First-principles data

According to MACE-MPA-0 (machine-learned potential), cadmium dolomite (MgCdC2O6) has a volume of 11 Å^3/atom. When it is measured, the volume is 10.30 Å³/atom (diffraction). At the DFT-PBE level, LiAu in R-3m shows a volume of 16 Å^3/atom. At the DFT-PBEsol level, Cu3PAs in Pmm2 shows an a-axis lattice constant of 3.743 Å, a lattice parameter b of 3.851 Å, a unit cell dimension c of 5.468 Å, a D_calc of 6.247 g/cm3 and an average nearest-neighbor distance of 2.299 Å. According to DFT-PBE, Zn8S5Se3 in P3m1 has a volume of 21 Å^3/atom. At the MACE-MPA-0 (machine-learned potential) level, NiFe in Pm-3m shows a volume of 12 Å^3/atom. In experiments on NiFe (P4/mmm), the volume is 11.49 Å³/atom (diffraction). At the DFT-PBEsol level, ZrSi3CGe3 in Pmm2 shows a N(E) within ~0.2 eV of EF of 0.171 states/eV per atom. At the DFT-PBE level, ZrGeO4 in P21/m (at 6 GPa) shows a calculated minimum direct band gap of 3.748 eV. At the DFT-PBEsol level, a nanosheet of InS (constrained to the InSe lattice) shows an electron affinity of 4.0 eV. According to DFT-PBEsol, Sb3AlO4S2 in Amm2 (at 8 GPa) has a volume of 14 Å^3/atom. According to B3LYP, NiCO3 in R-3c has a calculated minimum direct band gap of 5.326 eV and a maximum local spin moment of 1.714 μ_B. Experimentally, NiCO3 (R-3c) has an ordered moment of 1.9 μB (for Ni, at 4.5 K, by neutron diffraction, on a powder). At the LAK level, AlB3N4 in R3m shows an electron band mass of 0.48 mₑ. According to DFT-PBEsol, Mg2Pb3S4Se in Imm2 has a calculated minimum direct band gap of 1.005 eV. According to r2SCAN+D3(BJ), Nb2WMoS8 in P3m1 (+2% isotropic strain within the (0001) plane) has a strain perpendicular to the (0001) plane of -0.583 %. At the DFT-PBEsol level, Mg2CdZn2S5 in Imm2 (remark: without LO-TO splitting) shows an ω_max(Γ) of 391 cm⁻¹. At the DFT-PBE level, Y3Pt2Ga9 in Immm shows an a-axis lattice constant of 4.216 Å, a lattice parameter b of 10.10 Å, a unit cell dimension c of 12.33 Å, a D_calc of 8.122 g/cm3, an average nearest-neighbor distance of 2.698 Å and a min. Pt–1NN distance of 2.559 Å. According to SevenNet-l3i5 (machine-learned potential), AgCu5Sb2 in Amm2 has a volume of 16 Å^3/atom. At the DFT-PBEsol level, CoPt2NiSi4 in Pm (at p = 3 GPa) shows a N(E) within ~0.2 eV of EF of 0.280 states/eV per atom. According to DFT-PBEsol, Eu2SeTe in R-3m (+1.6% isotropic strain within the (0001) plane) (remark: doubtful) has a N(E) within ~0.2 eV of EF of 0.591 states/eV per atom and a DOS spin polarization near EF of 86.34 %. According to DFT (LDA), HgZn2S3 in P3m1 (+1% isotropic strain within the (0001) plane) has a calculated minimum direct band gap of 0.444 eV. At the DFT-PBE level, TiHfCN in R3m shows a volume of 11 Å^3/atom. At the DFT-PBE level, Na2YAuCl6 in Fm-3m (at p = 2 GPa) shows a reciprocal of the direction-averaged inverse hole effective mass of 0.746 mₑ. At the DFT (LDA) level, RuRhCo6 in Pmm2 shows a N(E) within ~0.2 eV of EF of 1.137 states/eV per atom, a DOS spin polarization near EF of -9.43 % and a maximum local spin moment of 1.688 μ_B. According to MACE-MPA-0+D3(BJ) (machine-learned potential), Mo2SSe2Te in P3m1 (+1.5% (0001) biaxial strain, out-of-plane dimension fixed) (remark: without LO-TO splitting) has an ω_max(Γ) of 380 cm⁻¹. At the DFT (LDA) level, YScN2 in P4/mmm ([110] axis strained uniaxially by +2%) (remark: without LO-TO splitting) shows an ω_max(Γ) of 540 cm⁻¹. According to DFT-PBEsol, a nanosheet of LuTlAsCl (remark: doubtful) has an E_vac − E_VBM of 5.0 eV. At the DFT-PBE level, MnAlO3 in P-1 (-1.2% isotropic strain within the (001) plane) shows a maximum first-shell bond length around manganese of 2.168 Å and a strain perpendicular to the (001) plane of 0.857 %. According to DFT-PBE, Mg5ZnO6 in C2/m (-1.5% isotropic strain within the (010) plane) has an electron band mass of 0.33 mₑ. According to Stillinger-Weber (force field), Cd5HgTe6 in P3m1 has a volume of 34 Å^3/atom. At the MS2 level, Li2SnN2 in P-3m1 shows a volume of 10 Å^3/atom. According to DFT-PBEsol, wurtzite ZnSe (+2.4% isotropic strain within the (10-10) plane) has a calculated minimum direct band gap of 0.818 eV. As measured, unstrained ZnSe (wurtzite, P63mc) has a band gap of 2.8 eV (300 K, direct). At the DFT-PBEsol level, hcp K in P6_3/mmc shows a D_calc of 0.914 g/cm3. Experimentally, K (Im-3m) has a density of 860 kg/m³ (at STP). At the WC level, GaP in R-3m (remark: doubtful: it includes the strain energy of another functional's geometry) shows an energy relative to zinc blende of 128.4 meV/atom.